First-principles data

According to LDA, Cd2 Hg2 S1 Te3 in P3m1 ((0001)-plane biaxial strain: +1%) has a cell volume per atom of 31.4 A^3/atom.
According to GGA-PBEsol, W2CoNi2Si4 in P3m1 has a cell volume per atom of 13.8 A^3/atom.
At the mBEEF level, L10 FeAu shows a cell volume per atom of 14.7 A^3/atom.
At the optPBE-vdW level, Al3 Mn2 Ru1 in P4/mmm shows a cell volume per atom of 13.3 A^3/atom.
According to r²SCAN, Fe5Co2Pt in R3m has a cell volume per atom of 12.2 A^3/atom.
According to BEEF-vdW, rock salt YN ((111)-plane biaxial strain: -1.5%) has a cell volume per atom of 14.5 A^3/atom. When unstrained YN (Fm-3m) is measured, the volume is 14.65 Å³/atom (diffraction).
According to r²SCAN, Cd1 O2 S12 Si4 Sr4 Zn1 in P-4 (+3% [100] uniaxial strain) has a cell volume per atom of 23.3 A^3/atom.
According to MACE-MPA-0 (machine-learned potential), O1 Ti1 in F-43m has a cell volume per atom of 11.8 A^3/atom. In the lab, O1 Ti1 (Fm-3m) shows a volume of 9.89 Å³/atom (diffraction).
According to GGA-PBEsol, Pd2Co3In2 in C2/m has a cell volume per atom of 14.4 A^3/atom.
At the GGA-PBEsol level, ilmenite-type ZnSnO3 in R-3 (-1% [0001] uniaxial strain) shows a cell volume per atom of 11.4 A^3/atom.
According to GGA-PBEsol, Nb4Ni3PtSi8 in I-42m has a cell volume per atom of 13.9 A^3/atom.
According to HSE, KNa2YCl6 in R3 (-1.5% biaxial strain in the (0001) plane) has a cell volume per atom of 28.4 A^3/atom.